DFT results

With r²SCAN, we obtain for MgAlO(PO4) [C2/m] a calculated density of 2.97 g cm⁻³, an energy above the convex hull of competing phases of 28 meV per atom and a cohesion energy of 5.78 eV per atom. Experimentally, MgAlO(PO4) (α, monoclinic) has a density of 2.708 g/cm³ (298 K, calculated from X-ray cell).
With r²SCAN+rVV10, we obtain for AuTe2Cl [#63] a calculated density of 7.59 g cm⁻³, a cohesion energy of 2.88 eV per atom and a DOS at EF of 0.06 per eV per atom.
Calculations on TlFe3S3 [#147] with r²SCAN+rVV10 yield a net magnetic moment μ of 0.00 μ_B/atom.
Calculations on Na2Pd3O7 [#12] with r²SCAN yield a V/N of 12.6 Å3/atom.
Calculations on cubic NiP2 [Pa-3] with HSE yield a calculated Eg of 0.00 eV. When NiP2 (monoclinic, C2/c) is measured, the band gap is 0.5 eV (polycrystal, thermal gap extrapolated to 0 K, resistivity vs temperature).
Calculations on chalcopyrite MgSnP2 with PBEsol, quasi-harmonic to first order yield a direction-averaged linear CTE at 300 K from PBEsol of 4.0 10⁻⁶/K, a DFT-PBEsol average linear TEC in the range 300–1000 K of 4.9 10⁻⁶/K, a mode-averaged Grüneisen parameter at 300 K calculated with the PBEsol functional of 0.49 and an isochoric thermal pressure coefficient at 300 K calculated with the PBEsol functional of 0.72 MPa/K.
With r²SCAN, we obtain for BaCaGe [Pnma] a net magnetic moment μ of 0.00 μ_B/atom.
With crystal optics for second-harmonic generation (r²SCAN's bands, shifted to HSE06's gap), we obtain for NaAlS2 [I-42d] (wavelength: 2090) a birefringence at 2090 nm of 0.005.
Calculations on Ba2BiI [#166] with r²SCAN+rVV10 yield a calculated lowest direct bandgap of 1.14 eV.
With r²SCAN, we obtain for Na3VO4 (sodium orthovanadate) [#218] a V/N of 13.8 Å3/atom.
With r²SCAN, we obtain for ThOS (thorium oxysulfide) [#129] a V/N of 17.9 Å3/atom. Measurements on ThOS (P4/nmm) find a volume of 17.62 Å³/atom (100 K, diffraction).
Calculations on CoIn2CrO6 [#14] with r²SCAN+U yield a calculated Eg of 1.88 eV.
With r²SCAN, we obtain for Fe4Co2Ni2C [#139] a maximum local moment m_max of 2.69 μ_B, a magnetisation μ0M of 1.88 T, a magnitude of the spin polarisation P at the Fermi energy of 51 % and a magnetic energy difference ΔE = E_other − EFM (lowest-energy other order) of 146.6 meV per magnetic atom.
With r²SCAN, we obtain for MgCuGe [Pnma] a net magnetic moment μ of 0.00 μ_B/atom.
With r²SCAN+U, we obtain for SrNdFeO4 [#63] (remark: the crystal is unstable) an energy required to liberate one O2 molecule of 5.74 eV per molecule.
Calculations on Mn3CrS4 [#6] with r²SCAN+rVV10 yield a ΔHf of -0.97 eV per atom.